Calculated properties

compound & symmetry & case & experiment & functional & remark & result \\
\hline
Mo3VS3Te5 & P1, #1 & neutral Te vacancy defect (Va(Te)) (site 4 of 5), 24-atom cell, from the pure elements & - & HSE06 & doubtful: it includes the strain energy of another functional's geometry & formation energy E_f 1.8 eV \\
Mg6Ir2Rh & - & (0001) film, about 8 Å thick (on the ordered crystal's own axes), with In for the outermost Mg & - & r2SCAN & - & vacuum work function 3.7 eV \\
Sc2InGaO6 & R-3, #148 & - & - & r2SCAN & doubtful & directionally averaged hole effective mass (harmonic mean) 2.418 m₀ \\
D019 TiAl3 & - & neutral Al antisite on the Ti site (Al(Ti)), 48-atom cell & - & PBEsol+DMFT & - & largest lasting magnetic moment of any d shell in the paramagnetic regime 0.164 μ_B; max. d-shell μ_inst 1.690 μ_B \\
(001) Ba2NiO4 surface & I4/mmm, #139 & 12.9 Å film & - & OFR2 & - & vacuum work function 2.9 eV \\
La5Rh2Au & Fmmm, #69 & - & - & HISS & - & average DOS within approximately ±0.4 eV of the Fermi level 0.871 states/eV per atom \\
ScPt2In & P4/mmm, #123 & - & - & r2SCAN & - & E_form -1.0 eV atom⁻¹ \\
MgSiO3 post-perovskite & Cmcm & Sb substituting for Mg, 1 in 12 & undoped MgSiO3 (enstatite, Pbca): band gap = 8.8 eV (300 K, normal-incidence specular reflectance) & r2SCAN & - & calculated max. energy gap near E_F 2.703 eV; calculated ε(lowest unoccupied) − ε(highest occupied) 1.379 eV \\
Ca5GaGe2 & I4/mcm, #140 & In-for-Ga substitution (In(Ga)), 1 in 4 & - & r2SCAN & doubtful: the average over energy may be far from the value at the Fermi level itself, and can even change the other way & average DOS within approximately ±0.4 eV of the Fermi level 0.590 states/eV per atom \\
Cu4Ge2SeSTe4 & Cm, #8 & - & - & r²SCAN+SOC & doubtful: it includes the strain energy of another functional's geometry & ΔH_mix relative to Cu2GeSeTe2 (Imm2) and Cu2GeSTe2 (Imm2) 1.254 meV atom⁻¹ \\
Zr2TiAl3 & P6_3/mmc, #194 & neutral Zr antisite on the Al site (Zr(Al)), 36-atom cell, from the pure elements & - & r²SCAN+SOC & doubtful: it includes the strain energy of another functional's geometry & formation energy E_f 1.5 eV \\
MnFe5 & P1, #1 & - & - & HSE06 & - & average DOS within approximately ±0.4 eV of the Fermi level 0.787 states/eV per atom \\
HfTi2V2N5 & I4/mmm, #139 & - & - & HSE06 & - & average DOS within approximately ±0.4 eV of the Fermi level 0.405 states/eV per atom \\
Li2WO4-IV & C2/c & (001) surface, 12.5 Å film & - & PBEsol & - & surface energy γ 0.5 J m-2 \\
Sc3GaAl4N8 & Cm & Ti substituting for Sc (site 1 of 3), 1 in 6 & - & r²SCAN+D3(BJ)-ATM & - & substitution energy 1.3 eV \\
(010) Hf3Pd2NiGaAl2 surface & Amm2, #38 & 18.2 Å film & - & r²SCAN+rVV10 & - & calculated bandgap 0.0 eV \\
MnTi2O4 & I4_1/amd, #141 & neutral Ti vacancy defect (v(Ti)), 28-atom cell & - & PBEsol & - & average DOS within approximately ±0.4 eV of the Fermi level 0.370 states/eV per atom; spin polarization P close to the Fermi level -59.98 %; net spin magnetic moment per cell 16.04 μ_B; highest spin magnetic moment among all atomic sites 3.816 μ_B \\
HgGaTeI & P3m1, #156 & freestanding sheet, 2 layers & - & r²SCAN+rVV10 & doubtful & EA 3.7 eV \\
Hf4Ir3Cu & I4/mmm, #139 & - & - & PBEsol & - & average DOS within approximately ±0.4 eV of the Fermi level 0.614 states/eV per atom \\
CdZnS2 & Pmc2_1, #26 & - & - & PET-OMat-S (machine-learned potential) & - & volume per atom 23 Å³/atom \\
AgRh3Pt5 & Fmm2, #42 & - & - & PBEsol+DMFT & - & largest lasting magnetic moment of any d shell in the paramagnetic regime 0.332 μ_B; max. d-shell μ_inst 1.309 μ_B; m*/m_band 1.169 \\
(110) CdSiSb2 surface & I-42d, #122 & 4.5 Å film & - & PBEsol & - & ionization potential (IP) 5.0 eV \\
(10-10) HfZrSn surface & P-62m, #189 & 20.0 Å film & - & HISS & doubtful: it includes the strain energy of another functional's geometry & surface energy γ 2.0 J m-2 \\
(0001) WCuAl surface & P3_112, #151 & 10.6 Å film & - & SevenNet-l3i5 (machine-learned potential) & - & surface energy γ 2.2 J m-2 \\
MgLa2IrRh2Ga4 & I212121 & - & - & PET-OMAD-S (machine-learned potential) & - & highest Γ-point phonon frequency of the simulation cell 276.6 cm-1; ΔH_mix relative to MgLa2Ir3Ga4 (P-4m2) and MgLa2Rh3Ga4 (P-4m2) -3.605 meV atom⁻¹ \\
MgHg4SeTe4 & Imm2 & (100) surface, 6.8 Å film & - & AM05 & - & EA 3.8 eV \\
Mg6Pt5Au & P2/m & - & - & HSE06 & - & average DOS within approximately ±0.4 eV of the Fermi level 0.195 states/eV per atom \\
Cd5S3Te2 & Imm2, #44 & - & - & Stillinger-Weber (force field) & - & Voigt–Reuss–Hill shear modulus 29.24 GPa; E_Hill 73.82 GPa; Poisson's ratio ν_H in the Hill approximation 0.262; v_L (polycrystal) 4.107 km s⁻¹; transverse wave speed c_T in a polycrystalline solid 2.331 km s⁻¹; Debye temperature (elastic) 253.5 K \\
Cu2HgSiSTe3 & Cm, #8 & Bi-for-Hg substitution (Bi(Hg)), 1 in 4 & - & BEEF-vdW & doubtful & substitution energy 0.4 eV \\
wurtz-kesterite Li2ZnGeSe4 & - & Ni-for-Li substitution (Ni(Li)) (site 1 of 2), 1 in 8 & undoped Li2ZnGeSe4 (Pc): band gap = 2.5 eV (powder, diffuse reflectance) & HSE06 & - & calculated max. energy gap near E_F 1.864 eV; calculated ε(lowest unoccupied) − ε(highest occupied) 1.864 eV; net spin magnetic moment per cell 1 μ_B; highest spin magnetic moment among all atomic sites 0.973 μ_B \\
ScNbB3 & Cmcm, #63 & neutral B vacancy defect (v(B)) (site 1 of 3), 50-atom cell & - & HISS & - & average DOS within approximately ±0.4 eV of the Fermi level 0.242 states/eV per atom \\
(11-20) ScInAl2N4 surface & P3m1, #156 & 8.3 Å film & - & PBEsol & - & surface energy γ 1.5 J m-2 \\